crystal & space group & system & method & remark & result & experiment \\
\hline
Li2Tl2STe3 & C2 & under biaxial strain of +0.5% in the (001) plane & evGW@r2SCAN & - & theoretical smallest direct gap 1.653 eV & - \\
ScAl3N4 & Amm2 & - & r2SCAN & - & lattice constant a 3.174 Å; lattice constant b 6.389 Å; lattice constant c 9.013 Å; density 3.306 g/cm³; mean distance to the nearest neighbour 1.915 Å; shortest distance from Al to its first shell of neighbours 1.871 Å & - \\
Cu2CaSnSe3S & Cm & - & LDA & - & hole mass (harmonic mean over directions) 0.684 m_e & - \\
Ta2NbWRu2 & Cmmm & - & HSE06 & - & volume 15.9 Å³/atom & - \\
V2Co & I4/mcm & - & r2SCAN-L & - & volume 12.5 Å³/atom & - \\
TiVW6 & P4/mmm & - & LDA (VWN) & doubtful: the average over energy may be far from the value at the Fermi level itself, and can even change the other way & density of states within about 0.2 eV of the Fermi level 0.546 states/eV per atom & - \\
KIn3As2Te2 & P-4m2 & - & r2SCAN & - & volume 35.5 Å³/atom & - \\
LaGa2 & P6/mmm & - & r2SCAN & - & volume 23.9 Å³/atom & volume 23.71 Å³/atom (diffraction) \\